Calculated properties

crystal & space group & case & functional & result & experimental value \\
\hline
Ti$_4$Mo$_3$ & No. 8 & biaxial ε$_∥$ = +1%, (010) plane & DFT-r2SCAN & lattice constant a 10.14 Å; lattice constant b 3.149 Å; lattice constant c 7.261 Å; density 6.953 g/cm³; mean distance to the nearest neighbour 2.658 Å; shortest distance from Mo to its first shell of neighbours 2.586 Å & - \\
B20 manganese monosilicide & No. 198 & external pressure of 10 GPa & DFT-PBEsol & lattice constant a 4.409 Å; density 6.433 g/cm³; mean distance to the nearest neighbour 2.234 Å; shortest distance from Mn to its first shell of neighbours 2.234 Å; longest distance from Mn to its first shell of neighbours 2.705 Å; change in volume -4.082 % & MnSi (P213) at ambient pressure: density 5.9 g/cm³ (given as specific gravity); MnSi (cubic, P213) at ambient pressure: a = 4.557 Å \\
Hf3STe5 & P3m1 & - & rev-vdW-DF2 & lattice constant a 3.866 Å; lattice constant c 19.83 Å; density 7.800 g/cm³; mean distance to the nearest neighbour 2.808 Å & - \\
iron trigallide & No. 136 & - & DFT-r2SCAN & lattice constant a 6.186 Å; lattice constant c 6.490 Å; density 7.089 g/cm³; mean distance to the nearest neighbour 2.352 Å & a = 6.266, c = 6.559 Å (Guinier X-ray powder diffraction) \\
Cr2Te2BrI & Pmm2 & spins ferromagnetic & rev-vdW-DF2 & lattice constant a 3.814 Å; lattice constant b 5.442 Å; lattice constant c 8.044 Å; density 5.629 g/cm³; mean distance to the nearest neighbour 2.652 Å & - \\
ordered Ge$_{0.4}$Si$_{0.6}$ & No. 74 & biaxial ε$_∥$ = +1%, (010) plane & DFT-r2SCAN & lattice constant a 3.947 Å; lattice constant b 3.894 Å; lattice constant c 27.84 Å; density 3.563 g/cm³; mean distance to the nearest neighbour 2.389 Å; shortest distance from Si to its first shell of neighbours 2.369 Å & - \\
ScHfAu4Si2 & Amm2 & -1.6% biaxial strain in the (001) plane & DFT-r2SCAN & lattice constant a 6.873 Å; lattice constant b 3.963 Å; lattice constant c 10.08 Å; density 12.91 g/cm³; mean distance to the nearest neighbour 2.605 Å; shortest distance from Si to its first shell of neighbours 2.518 Å & - \\
Ru$_4$NiCu$_3$Al$_8$ & No. 38 & biaxial ε$_∥$ = -1%, (010) plane & DFT-r2SCAN & lattice constant a 2.972 Å; lattice constant b 5.896 Å; lattice constant c 23.44 Å; density 7.030 g/cm³; mean distance to the nearest neighbour 2.528 Å; shortest distance from Ru to its first shell of neighbours 2.505 Å & - \\
ordered In$_{0.5}$Ga$_{0.25}$Al$_{0.25}$P & No. 160 & biaxial ε$_∥$ = +1.6%, (0001) plane & DFT-r2SCAN & lattice constant a 4.078 Å; lattice constant c 39.21 Å; density 3.972 g/cm³; mean distance to the nearest neighbour 2.437 Å; shortest distance from Al to its first shell of neighbours 2.355 Å; longest distance from Al to its first shell of neighbours 2.456 Å & - \\
C10H8BCl2N2 & P-1 & at 4 GPa & HSE06+D3 & lattice constant a 6.400 Å; lattice constant b 8.273 Å; lattice constant c 8.792 Å; density 1.853 g/cm³; mean distance to the nearest neighbour 1.213 Å; shortest distance from N to its first shell of neighbours 1.342 Å & C10H8BCl2N2 (P-1): a = 6.899, b = 8.749, c = 9.278 Å (100 K, X-ray diffraction, on the paper's own axes) \\
C$_{20}$H$_{20}$F$_6$O$_4$PS$_{12}$ & No. 2 & external pressure of 1.5 GPa & r2SCAN+D3(BJ) & lattice constant a 5.423 Å; lattice constant b 8.537 Å; lattice constant c 15.80 Å; density 2.092 g/cm³; mean distance to the nearest neighbour 1.324 Å; shortest distance from P to its first shell of neighbours 1.613 Å & C20H20F6O4PS12 (P-1): a = 5.781, b = 9.22, c = 15.784 Å (single crystal, 293 K, single-crystal X-ray diffraction, on the paper's own axes) \\
CaCdPH & P63mc & +1% biaxial strain in the (0001) plane & DFT-HSE06 & lattice constant a 4.291 Å; lattice constant c 9.731 Å; density 3.948 g/cm³; mean distance to the nearest neighbour 2.218 Å; shortest distance from P to its first shell of neighbours 2.594 Å; longest distance from P to its first shell of neighbours 2.594 Å & - \\
HfZr5GaSb2 & Amm2 & -2% biaxial strain in the (001) plane & DFT-r2SCAN & lattice constant a 3.849 Å; lattice constant b 12.92 Å; lattice constant c 7.722 Å; density 8.197 g/cm³; mean distance to the nearest neighbour 2.835 Å; shortest distance from Hf to its first shell of neighbours 2.674 Å & - \\
MoCo$_2$Pt & No. 139 & - & DFT-PBEsol & lattice constant a 4.237 Å; lattice constant c 5.612 Å; density 13.48 g/cm³; mean distance to the nearest neighbour 2.541 Å; shortest distance from Mo to its first shell of neighbours 2.541 Å; longest distance from Mo to its first shell of neighbours 2.996 Å & - \\
epsilon-tellurium tetraiodide & - & - & HSE06+D3 & lattice constant a 17.35 Å; lattice constant c 11.91 Å; density 4.705 g/cm³; mean distance to the nearest neighbour 2.847 Å; shortest distance from Te to its first shell of neighbours 2.749 Å; longest distance from Te to its first shell of neighbours 2.758 Å & TeI4 (orthorhombic, Pnma): density 5.05 g/cm³ (298 K) \\
CuPtCo$_2$O$_4$ & No. 13 & external pressure of 2 GPa & DFT-r2SCAN & lattice constant a 6.064 Å; lattice constant b 5.612 Å; lattice constant c 4.863 Å; density 9.172 g/cm³; mean distance to the nearest neighbour 1.901 Å; shortest distance from Cu to its first shell of neighbours 1.918 Å & - \\